DFT results

Calculations on BaCu4Ag (space group Cmmm) (compare: mixture) with LDA yield a DFT-LDA atomic volume of 16.48 Å³ per atom and an E_f (LDA) of -0.002 eV atom⁻¹.
With r²SCAN, we obtain for NaLi2Ga4SbTe6 (space group P1, triclinic) a V/N of 30.9 Å³ per atom.
With r²SCAN, we obtain for Al5P3Te3 (space group Cc) a V/N of 25.1 Å³ per atom.
With r²SCAN, we obtain for Ni2Zn3 intermetallic (space group I4/mmm, tetragonal) an E_f of -0.20 eV atom⁻¹.
With r²SCAN, we obtain for NiIrP6 (nickel iridium phosphide) (space group Pmmn, orthorhombic) a bulk modulus B of 147 GPa.
With r²SCAN, we obtain for Sc2Mg2Pt3 intermetallic (space group I4/mmm, tetragonal) a bulk modulus B of 114 GPa.
With r²SCAN, we obtain for the (02-21) surface of MgPt2Al2 intermetallic (space group P-3m1, trigonal) an electron work function of 3.95 eV.
With r²SCAN, we obtain for MnFe3N4 (manganese iron nitride) (space group Pmc21, orthorhombic) a computed band gap of 0.00 eV.
Calculations on CuMg30InV16O72 (space group P3, trigonal) with r²SCAN yield a V/N of 10.0 Å³ per atom.
Measurements on PbO (P4/nmm) find a volume of 19.65 Å³/atom (30 K, diffraction). Calculations on lead monoxide (PbO) (space group P4/n, tetragonal) with HSE06+D3 yield a V/N of 20.4 Å³ per atom.
When MoN (phase not stated) is measured, the formation enthalpy is -17 kcal/mol. With r²SCAN, we obtain for NiAs-type molybdenum mononitride (space group P63/mmc, hexagonal) an E_f of -0.22 eV atom⁻¹.
When Mg2GeO4 (Fd-3m) is measured, the density is 4.38 g/cm³ (spinel). With r²SCAN, we obtain for gamma-magnesium orthogermanate a ρ_calc of 4.39 g cm⁻³, an energy relative to competing phases of -20 meV per atom and a crystal binding energy relative to isolated atoms of 5.22 eV atom⁻¹.